DFT results

## ZrSeS$_{2}$, freestanding sheet
r2SCAN meta-GGA results
remark: doubtful
E$_{vac}$ − E$_{VBM}$: 6.02 eV

## Ni$_{2}$GeSi (No. 31)
DFT (PBE) results
unit cell dimension a: 3.393 angstrom
cell length b: 5.331 angstrom
length of lattice vector c: 5.737 angstrom
mass density: 6.979 g cm⁻³
mean distance to the closest neighbouring atom: 2.322 angstrom
shortest nearest-neighbor distance: 2.279 angstrom

## In$_{3}$Al$_{3}$SbP$_{2}$As$_{3}$(10-10) slab (No. 157), 12.4 Å film
DFT (PBEsol) results
E$_{vac}$ − E$_{VBM}$: 5.11 eV

## Hg$_{5}$SeTe$_{4}$(010) slab (No. 8), 9.1 Å film
HSEsol results
electron affinity (EA): 4.27 eV

## FeB-type TiSi(100) slab (No. 62), 9.7 Å film
DFT (PBE) results
remark: doubtful: it includes the strain energy of another functional's geometry
surface energy γ: 2.49 J/m^2

## Na2AlGaF8 (Amm2)
PBEsol+D3 results
remark: doubtful: it includes the strain energy of another functional's geometry
enthalpy of mixing ΔH$_{mix}$ from the Cmcm end members NaAlF$_{4}$ and NaGaF$_{4}$: 6.283 meV/atom

## ScInGa2N4 (Pm), S substituting for N (site 4 of 4), 1 in 16
BLYP results
computed largest energy gap near the Fermi level: 1.353 eV
computed ε(lowest unoccupied) − ε(highest occupied): 0.000 eV

## antifluorite K$_{2}$ReCl$_{6}$
RPBE results
remark: not the ground state; doubtful: it includes the strain energy of another functional's geometry
formation energy per atom: -1.42 eV atom⁻¹
experiment: formation enthalpy -1333 kJ/mol (solution thermochemistry)

## Zr3S4Se2 (C2/m)
MACE-MPA-0+D3(BJ) (machine-learned potential) results
cell volume per atom: 22.8 Å³ per atom

## Sn$_{2}$SSe$_{3}$ (No. 11), freestanding sheet, 1 layer
r2SCAN+D3(BJ) results
energy of cleavage: 0.29 J/m^2

## Te$_{5}$Se (No. 3)
DFT (PBE) results
cell volume per atom: 34.0 Å³ per atom

## PtNiSi$_{2}$(010) slab (No. 26), 17.2 Å film
DFT-LDA results
WF: 4.97 eV